crystal, symmetry, case, method, result, measured
Fe₄Co₅S₈, F4̄3m, -, GGA-PBE, formation energy per atom -0.43 eV per atom, -
CdY₂O₄, Fd3̄m, -, r²SCAN+U, V/N 15.4 A^3/atom, -
Fe₂O₃, P3₁21, -, r²SCAN+U, D_calc 3.66 g/cm3; energy above the lowest-energy combination of other phases 162 meV atom⁻¹, "Fe2O3 (hematite, R-3c): density = 5.26 g/cm³ (specific gravity)"
PbPt₂Gd, P6₃/mmc, -, r²SCAN, shear modulus 34.8 GPa; Young's modulus 95 GPa, -
Li₄KBr₅, Cc, -, r²SCAN, V/N 28.4 A^3/atom, -
Ta₂BaK₂O₇, I4mm, -, r²SCAN, formation energy per atom -2.96 eV per atom, -
Bi2O3, Pnma, -, GGA-PBE, theoretical energy gap 1.15 eV, "Bi2O3 (α, monoclinic, P21/c): band gap = 2.8 eV"
L21 InCu₂La, -, spin-unpolarized, GGA-PBE, V/N 20.6 A^3/atom, InCu2La (Fm-3m): volume = 20.14 Å³/atom (diffraction)
KI, P63/mmc, -, GGA-PBE, formation energy per atom -1.48 eV per atom, KI (Fm-3m): formation enthalpy = -327.9 kJ/mol (298 K)
α-LaB₃O₆, -, -, r²SCAN, shear modulus 56 GPa; Young's modulus 147 GPa, -
AlCuSi₂P₄, I4̄, spin-unpolarized, r²SCAN, formation energy per atom -0.41 eV per atom, -
PdF₂, Pbca, -, "r²SCAN linear response, mean field", Néel temperature in the mean-field approximation (linear response) 514 K, -